Computed values

| Compound | Symmetry | Case | Method | Remark | Result | measured |
|---|---|---|---|---|---|---|
| 2H-MoTe$_{2}$ | P6$_{3}$/mmc | - | the single-layer tool (HSE06, on r2SCAN+rVV10's structure) | - | band gap of a free layer in HSE06 1.50 eV | - |
| Mn2GaO6 | P42/mnm | - | DFT (r2SCAN) | - | formation energy -1.81 eV per atom | - |
| GaAlCl6 | P-31m | - | r2SCAN+rVV10 | - | shear modulus 11 GPa; Young's modulus 29 GPa | - |
| TmCu3I3Br3 | P-31m, trigonal | - | DFT (r2SCAN) | - | volume 31.0 Å³ per atom | - |
| Ca$_{16}$Bi$_{12}$Sc$_{15}$NbS$_{20}$(01$\bar{1}$8) surface | R3m | - | PET-MAD, on structures that it relaxed and DFT didn't | on the Ca3Bi2Sc2S4 side of (01−18), next to Bi and Sc | barrier to splitting gaseous H2 by a learned potential, which relaxed the structures 1.45 eV; barrier to splitting adsorbed H2 by a learned potential, which relaxed the structures 1.67 eV; transition-state energy for splitting H2 by a learned potential, which relaxed the structures 1.45 eV; energy of H2's fragments side by side by a learned potential, which relaxed the structures 1.27 eV | - |
| Ti$_{4}$Hg$_{2}$InC$_{3}$ | R3m | - | DFT (r2SCAN) | - | formation energy -0.69 eV per atom | - |
| MoReON3H2 | Pm | - | r2SCAN+rVV10 | - | volume 9.1 Å³ per atom | - |
| Ho$_{2}$ScOs$_{7}$B$_{2}$(10$\bar{1}$1) surface | R3m | - | DFT (r2SCAN) | - | surface energy 2.45 J/m² | - |
| ScNb$_{3}$Mo$_{2}$N$_{6}$ | P$\bar{6}$ | - | DFT (r2SCAN) | - | formation energy -1.19 eV per atom | - |
| NbNi$_{2}$Cu(100) surface | I4/mmm | spin-unpolarized | DFT (r2SCAN) | - | surface energy 2.30 J/m² | - |
| Mg$_{27}$TeSe$_{26}$(110) surface | F$\bar{4}$3m | - | DFT (r2SCAN) | - | surface energy 0.53 J/m² | - |
| InGa(PO$_{4}$)$_{2}$ | C2/m | - | DFT (r2SCAN) | - | density 4.64 g/cm³; cohesive energy 5.17 eV/atom | - |
| Ti4Zn2O | Fd-3m | - | DFT (r2SCAN) | - | computed band gap 0.00 eV | - |
| Ag$_{2}$Pd$_{2}$O$_{7}$ | Fd$\bar{3}$m | - | DFT-PBEsol | - | magnetic moment 0.00 μB per atom | - |
| Bi$_{2}$O$_{5}$(111) surface | C2/c | - | r2SCAN+rVV10 | - | surface energy 0.67 J/m² | - |
| Cu$_{6}$Ge$_{5}$O$_{14}$(SO$_{4}$) | P1 | - | r2SCAN+U | - | density 3.41 g/cm³; energy above competing phases 111 meV/atom | - |
| As2S3 | I213 | - | r2SCAN+rVV10 | - | volume 41.8 Å³ per atom | As2S3 (P21/c): volume 23.38 Å³/atom (diffraction) |
| PtSnS | Pca2$_{1}$ | - | r2SCAN+rVV10 | - | formation energy -0.68 eV per atom | - |
| TlIn$_{4}$Al$_{5}$F$_{30}$(001) surface | P$\bar{1}$ | - | HSE06, as a correction to r2SCAN+rVV10 | from the mean of two faces 0.5 eV apart | ionisation energy by HSE06 11.90 eV; electron affinity by HSE06 at the most stable face 5.86 eV | - |
| CoAlO$_{3}$ | R3c | - | hybrid DFT (HSE06) | - | computed least direct gap 3.89 eV | - |
| Fe3Pt | Pm-3n | (310) surface | DFT (r2SCAN) | - | work function 4.29 eV | - |
| CrSb2O6 | P-3 | - | r2SCAN+U | - | volume 11.7 Å³ per atom | - |
| IrAuGa | P4mm | - | DFT (r2SCAN) | - | magnetic moment 0.00 μB per atom | - |
| ordered BaGe$_{1.5}$Si$_{0.5}$ | R32 | - | r2SCAN+rVV10 | - | density 5.36 g/cm³; energy above competing phases 31 meV/atom; cohesive energy 4.14 eV/atom | - |
| Li$_{2}$CaBeAl$_{2}$N$_{4}$ | Pc | - | HSEsol | - | magnetic moment 0.00 μB per atom | - |
| Y$_{3}$Zr$_{2}$InSn$_{2}$ | Cmcm | - | DFT (r2SCAN) | - | formation energy -0.67 eV per atom | - |
| Ba$_{4}$ZrSe$_{6}$ | R$\bar{3}$c | - | DFT (r2SCAN) | - | volume 32.2 Å³ per atom | - |
| WCoB | C2/m | - | DFT (r2SCAN) | - | largest atomic moment 0.74 μB; magnetisation 0.00 T; size of the spin polarisation at Fermi level 0.00 %; lead of parallel spins over the best other order -15.2 meV per magnetic atom | - |
| Ca2SiS4 | Pnma | Al on Si's site | the study of a defect (r2SCAN, against HSE06's band edges, with one trapped carrier's self-interaction removed) | - | defect's formation energy in mid-gap, under the growth that favours it -0.02 eV | - |
| Cs8(SH)3(SeH)3S·H2O | Pm | no spin | r2SCAN+rVV10 | - | formation energy -0.99 eV per atom | - |
| RhPdP | Pnma | (011) surface | DFT (r2SCAN) | - | surface energy 1.50 J/m² | - |
| Gd$_{16}$Si$_{7}$O$_{36}$(AsO$_{4}$) | P1 | - | hybrid DFT (HSE06) | - | computed band gap with spin-orbit coupling 2.29 eV | - |